Calculated properties

When YbAl2 (Fd-3m) is calculated with vdW-DF-cx, the volume is 19.8 Å³/atom.

We ran DFT-HSE06 on argyrodite-type Ag₇AsS₆ and found that its calculated least direct gap is 1.57 eV.

We ran OFR2 on Ta₄AlC₃ MAX phase and found that its elastic constant C33 is 392 GPa, its elastic constant C44 is 180 GPa and its elastic constant C66 is 149 GPa.

When spinel CoCr₂O₄ (No. 227) is calculated with r²SCAN+rVV10, the calculated least direct gap is 1.66 eV. As measured, it has a band gap of 2.5 eV (single crystal, 10 K, optical conductivity onset from reflectivity).

We ran PBE0 on inverse spinel MgFe₂O₄ (No. 74) and found that its static permittivity is 14.4. As measured, MgFe2O4 (Fd-3m) has a static permittivity of 8.53 (ceramic, at 6.6 cm wavelength, sintered at 1200 °C, slowly cooled).

We ran r²SCAN with spin-orbit coupling, by independent particles and with the shift to HSE06's gap, at long wavelengths on cubic PbF₂ (structure from r2SCAN relaxation) and found that its refractive index is 1.83 and its birefringence is 0.000. When it is measured, the refractive index is 1.73 (cubic, at 2000 nm).

We ran DFT (LDA) on rock salt TaC (No. 225) and found that its volume is 10.8 Å³/atom. In experiments on it, the volume is 11.04 Å³/atom (diffraction).

We ran DFT-PBE on lillianite (Pb₃Bi₂S₆) and found that its lattice constant a is 4.126 Å, its lattice constant b is 13.637 Å and its lattice constant c is 20.897 Å. When Pb3Bi2S6 (Cmcm) is measured, a = 4.09, b = 13.58, c = 20.51 Å (diffraction, on the paper's own axes).

When Ba2HgS5 (Pnma) is calculated with r²SCAN, corrected for spin-orbit coupling, the energy of formation is -1.37 eV/atom.

We ran HSE06+D3 on BaSm₂ZnO₅ (No. 62) (remark: 4f levels left out) and found that its calculated least direct gap is 4.59 eV.

We ran DFT-r2SCAN on Cs₂ZnSn₃Se₈ (No. 19) and found that its volume is 34.3 Å³/atom. Experiment gives Cs2ZnSn3Se8 (P212121) a volume of 32.44 Å³/atom (293 K, diffraction).

When B2 TmCd is calculated with HSE06+D3, the Debye temperature is 227 K.

When InAs is calculated with DFT-r2SCAN, the calculated least direct gap is 0.05 eV. As measured, it has a band gap of 0.35 eV (bulk).

We ran r²SCAN+rVV10 on NaCl-type LiH and found that its longitudinal speed of sound is 10.8 km/s, its transverse speed of sound is 7.39 km/s and its Debye temperature is 1195 K. Measurements on it find a longitudinal speed of sound of 10.05 km/s (polycrystal, 298 K, 7Li isotope, ultrasound), a transverse speed of sound of 6.7 km/s (polycrystal, 298 K, 7Li isotope, shock waves) and a Debye temperature of 1135 K (from elastic constants, from ultrasonic elastic constants).

When CuSO4·5H2O (P-1) is calculated with AM05, the net moment is 0.00 μB/atom.

We ran r²SCAN+D4 on tetragonal CsO₂ (No. 139) (remark: in its own antiferromagnetic order) and found that its net moment is 0.00 μB/atom.

We ran r²SCANh, Reuss's bound, as under hydrostatic pressure on KAl₃(SO₄)₂(OH)₆ (No. 166) and found that its bulk modulus is 56 GPa.

We ran HSE06, corrected for spin-orbit coupling on PtHg2 (P4/mmm) and found that its energy of formation is -0.22 eV/atom. In the lab, PtHg2 (P4/mmm) shows a formation enthalpy of -0.1534 eV/atom (quoted).

We ran optB86b-vdW on LuCoC₂ (No. 38) and found that its spin moment of Co is 0.00 μB.

When anatase TiO₂ is calculated with DFT (LDA) (remark: the highest polar mode's), the TO phonon at Γ is 441 cm⁻¹.

We ran r²SCAN0 on Heusler Rh2MnGe (Fm-3m) and found that its net moment is 1.27 μB/atom. Measurements on it find a saturation moment per atom of 1.16 μB (L2_1 Heusler).

We ran DFT-r2SCAN on InP and found that its elastic constant C33 is 98.1 GPa, its elastic constant C44 is 45.9 GPa and its elastic constant C66 is 45.9 GPa. In the lab, InP (F-43m) shows a C44 of 46 GPa (cubic ZnS structure).

When bcc Na is calculated with DFT-PBE, the longitudinal speed of sound is 3.34 km/s, the transverse speed of sound is 1.64 km/s and the Debye temperature is 152 K. Measurements on it find a longitudinal speed of sound of 3310 m/s (bcc), a transverse speed of sound of 1.7 km/s (293 K) and a Debye temperature of 158 K (low temperature limit).

We ran r²SCANh on La₂Hf₂O₇ pyrochlore (remark: the highest polar mode's) and found that its TO phonon at Γ is 502 cm⁻¹.